DFT results

- VFeF₄ (space group Cmmm, orthorhombic): r²SCAN+U shear modulus 33 GPa, Young's modulus 90 GPa
- α-manganese(II) selenide: HSE06 theoretical least direct gap 3.07 eV, theoretical band gap with spin-orbit coupling 2.25 eV [observed: band gap 2.5 eV (NaCl type); MnSe (F-43m): band gap 3.4 eV (film)]
- Sn₃Ba₃Si₂O₁₃ (space group P-62m, hexagonal): HSE06 theoretical band gap 4.04 eV
- Li3Ag3PbBr8 (space group R-3m), wavelength: 266, thickness: 1200, diameter: 40, bias: 3, gap: HSE06, bands: semilocal: HSE06, with r²SCAN's spin-orbit correction theoretical band gap in the photodiode 3.44 eV
- Be2SiO4 (space group Pc): r2SCAN density 3.00 g/cm³, energy above competing phases 75 meV/atom, cohesive energy 6.31 eV/atom [observed: Be2SiO4 (phenacite, R-3): density 3 g/cm³]
- selenium(IV) oxide (space group P4₁2₁2, tetragonal): HSE06, on the structure from r²SCAN+rVV10 electronic permittivity in HSE06 4.45
- cadmium carbodiimide (space group P6₃/mmc, hexagonal), wavelength: 589: HSE06 refractive index at 589 nm on HSE06's bands 2.04, birefringence at 589 nm on HSE06's bands 0.718
- Al₃Ru₂ReGe₂ (space group P4mm, tetragonal): r²SCAN, with independent particles film's extinction coefficient k at 193 nm 2.66, film's refractive index n at 193 nm 2.70, thickness for an optical density of 3 at 193 nm 38 nm
- ordered Mg₀.₂₅Hg₀.₇₅As₄ (space group P1, triclinic): r2SCAN volume 25.1 Å³/atom
- NaNbO3 (space group R-3): r²SCANh theoretical least direct gap 5.43 eV, theoretical band gap with spin-orbit coupling 5.40 eV, density 4.20 g/cm³, energy above competing phases 28 meV/atom [observed: NaNbO3 (Pbcm): smallest direct gap 4.45 eV (295 K, spectroscopic ellipsometry); NaNbO3 (lueshite, Pbcm): density 4.575 g/cm³ (X-ray density); NaNbO3 (perovskite, Pbcm): band gap 3.3 eV]
- MoLiN₂ (space group R3m, rhombohedral): r2SCAN (remark: the magnetic order is undecided) largest atomic moment 0.10 μB, magnetisation 0.08 T, size of the spin polarisation at Fermi level 29 %, lead of parallel spins over the best other order 3.2 meV per magnetic atom
- Ga₂Zn₂O₅ (space group R3m, rhombohedral): r2SCAN volume 10.9 Å³/atom
- ScSiSe₃ (space group P-31m, trigonal), temperature: 300: r²SCAN+rVV10 lattice thermal conductivity in its best direction at 300 K by the Boltzmann equation in r2SCAN 10.78 W/(m K), mean lattice thermal conductivity with one isotope of each element at 300 K by the Boltzmann equation in r2SCAN 8.00 W/(m K), share of the heat-carrying phonons' scattering that is by four-phonon collisions at 300 K by the Boltzmann equation in r2SCAN 5.0 %, free path beyond which half of the heat is carried at 300 K by the Boltzmann equation in r2SCAN 78.7 nm, lattice thermal conductivity along a at 300 K by the Boltzmann equation in r2SCAN 10.78 W/(m K), lattice thermal conductivity along b at 300 K by the Boltzmann equation in r2SCAN 10.78 W/(m K)
- SnAl₂ZnN₄(112) (space group I-4, tetragonal): r2SCAN (remark: may be polar) surface energy 2.66 J/m2
- Sc₂SbTe (space group R-3m, rhombohedral): r2SCAN root-mean-square Fermi velocity 5.33 10⁵ m/s, plasma frequency along a 4.04 eV, plasma frequency along b 4.04 eV, plasma frequency along c 3.74 eV
- ordered BSe₀.₅S₀.₅ (space group P2₁3, cubic): HSE06 theoretical least direct gap 1.18 eV, theoretical band gap with spin-orbit coupling 0.88 eV, density 4.47 g/cm³, energy above competing phases 826 meV/atom
- Cu2MgHfO4 (space group C2/m): r²SCAN+U density 6.53 g/cm³, energy above competing phases 46 meV/atom
- As2Cl5 (space group P-1): rev-vdW-DF2 formation energy -0.75 eV/atom
- AlWO4 (space group C2/m): HSE06 theoretical band gap 2.34 eV
- Mo₃V₂O₁₄ (space group P2/c, monoclinic): r²SCAN+U formation energy -2.01 eV/atom
- Pd₂CsP₂ (space group I4/mmm, tetragonal): r2SCAN formation energy -0.53 eV/atom
- Hf₂YbBaO₆ (space group Pmn2₁, orthorhombic): r2SCAN bulk modulus 164 GPa
- LaSeS (space group P2₁/c, monoclinic): HSE06 theoretical least direct gap 1.59 eV
- Al₂FeN₃ (space group I-4m2, tetragonal): r2SCAN bulk modulus 198 GPa